First-principles data

rhombohedral Ba4 O12 Ru3 Zr1 (space group R-3m)
functional: HSE06
calculated energy gap: 1.33 eV

tetragonal B1 Te4 Y5 (space group I4)
functional: HSE06
calculated energy gap: 0.00 eV

monoclinic Cl3 Ga1 K1 (space group P21/c)
functional: HSE06
calculated energy gap: 5.26 eV

monoclinic Ga3 I8 Tl1 (space group C2/m)
functional: r2SCAN+rVV10
calculated energy gap: 1.96 eV

tetragonal Co1 O6 Pt1 Sb1 (space group P42nm)
functional: r2SCAN+U
calculated energy gap: 0.83 eV

YAgSnS3 (space group P21/m)
functional: r²SCAN
calculated energy gap: 1.48 eV

tetragonal Ba2 Mo1 O6 Sc1 (space group I4/mmm)
functional: HSE06
calculated energy gap: 1.12 eV

rhombohedral Cl6 In1 Li2 Tl1 (space group R-3)
functional: HSE06
calculated energy gap: 4.52 eV

triclinic Li3 Mn1 Se6 Ti2 (space group P-1)
functional: HSE06
calculated energy gap: 1.21 eV

tetragonal Hf1 Mg2 Pd3 (space group P4/mmm)
functional: r²SCAN
calculated energy gap: 0.00 eV

tetragonal Rh2 Sc1 Si2 (space group I4/mmm)
functional: r²SCAN
calculated energy gap: 0.00 eV

rhombohedral Bi1 Cs1 O8 S2 (space group R-3)
functional: r²SCAN
calculated energy gap: 5.06 eV

hexagonal Fe1 Ga1 S7 Tb3 (space group P63)
functional: HSE06
remark: 4f levels left out
calculated energy gap: 2.49 eV

Sr2GaSbO6 (space group I4/m)
functional: HSE06
calculated energy gap: 3.24 eV
observed: band gap 3.83 eV (B-site ordered tetragonal double perovskite, powder, 300 K, diffuse reflectance)

monoclinic Ba2 Mo1 O6 Y1 (space group P21/c)
functional: HSE06
calculated energy gap: 1.08 eV

monoclinic Cl3 Ge1 Na1 (space group P21/c)
functional: HSE06
calculated energy gap: 4.30 eV

triclinic Au3 Se5 (space group P1)
functional: HSE06
calculated energy gap: 0.29 eV

tetragonal Ni9 Sb2 Ta1 (space group P4/mmm)
functional: r²SCAN
calculated energy gap: 0.00 eV

monoclinic K3 Np1 Pb2 Se6 (space group C2/m)
functional: HSE06
calculated energy gap: 0.00 eV

CoRuF6 (space group P1)
functional: HSE06
calculated energy gap: 2.48 eV

orthorhombic Au3 La1 (space group Pmmn)
functional: HSE06
calculated energy gap: 0.00 eV

tetragonal Cl7 Cs2 Rb1 Sr2 (space group I4/mmm)
functional: HSE06
calculated energy gap: 6.18 eV

Na2Ni3O7 (space group P-1)
functional: r2SCAN+U
calculated energy gap: 1.27 eV

Lu2Co2Pb (space group Cmmm)
functional: HSE06
calculated energy gap: 0.00 eV

orthorhombic Cs1 F5 Ni1 Pd1 (space group Imma)
functional: HSE06
calculated energy gap: 2.95 eV

PdIBr (space group P21/c)
functional: r2SCAN+rVV10
calculated energy gap: 0.95 eV

triclinic C8H11BO4 (space group P-1)
functional: HSE06
calculated energy gap: 4.52 eV

hexagonal F8 Rb3 Re1 (space group P63mc)
functional: HSE06
calculated energy gap: 3.71 eV

triclinic Ag2 Cl6 Cu1 Rh1 (space group P1)
functional: HSE06
calculated energy gap: 2.22 eV

RbBiMnCl6 (space group P-31c)
functional: HSE06
calculated energy gap: 4.77 eV

monoclinic Hf1 N4 Sc2 Zr1 (space group P2/m)
functional: HSE06
calculated energy gap: 0.00 eV

Ca2Zn2As3 (space group C2/m)
functional: HSE06
calculated energy gap: 0.81 eV